TaPt3Se8 (P2/m, monoclinic) was studied in DFT (LDA) (remark: doubtful: it includes the strain energy of another functional's geometry), where its enthalpy of formation equals -0.4 eV/atom.
Within LAK, Ba3NbTi2O9 (P4/mmm, tetragonal) (remark: doubtful: it includes the strain energy of another functional's geometry) is found to have an enthalpy of formation of -3.4 eV/atom.
ZrTi3VN5 (I4mm, tetragonal) was studied in DFT-PBE, where its enthalpy of formation equals -1.5 eV/atom.
Within DFT-PBE, Zr10Al3Sn3 (P-62m) is found to have an enthalpy of formation of -0.5 eV/atom.
Within MACE-MPA-0 (machine-learned potential), TiPd2NiSi4 (Pm, monoclinic) is found to have an enthalpy of formation of -0.5 eV/atom.
Within DFT-r2SCAN, FeSi (Fm-3m, cubic) (remark: not the ground state; doubtful) is found to have an enthalpy of formation of 0.4 eV/atom. Experiment gives FeSi (P213) a formation enthalpy of -78.6 kJ/mol (298 K, calorimetry by Jounel et al.).
Within revPBE, Cs2VPbI6 (Fm-3m, cubic) is found to have an enthalpy of formation of -1.2 eV/atom.
NbCo2Al (P4/mmm, tetragonal) was studied in DFT-PBEsol, where its enthalpy of formation equals -0.3 eV/atom.